First-principles data

ordered W0.5Mo0.5Se0.5Te1.5 (No. 11), ultrathin sheet, 1L | HSE06@PBE | calculated smallest direct gap: 1.613 eV
Zr2SnPtS8 (No. 12) | HSE06 | calculated smallest direct gap: 1.593 eV
WSeTe (No. 58), ultrathin sheet, 2 ML | LDA | calculated smallest direct gap: 1.104 eV
barium dichloride (BaCl2), (110) slab, slab thickness of about 10 Å | PBEsol+D3(BJ) | calculated smallest direct gap: 4.783 eV
ordered Ga0.5Al0.5As(11-20) surface (No. 160), thickness t = 4.0 Å | HSE06 | calculated smallest direct gap: 2.651 eV
LuYO3(11-20) surface (No. 156), thickness t = 3.6 Å | HSE06@PBE | calculated smallest direct gap: 4.595 eV
Sr2MgB2O6 (C2/m), (100) surface, 4.0 Å film | HSE06@PBE | calculated smallest direct gap: 4.099 eV [expt.: bulk Sr2MgB2O6 (C2/m): optical gap 7.21 eV (single crystal, UV cut-off edge in transmission)]
ordered Mg0.5Zn0.5Se(10-10) surface (No. 186), thickness t = 10.6 Å | HSE06 | calculated smallest direct gap: 2.498 eV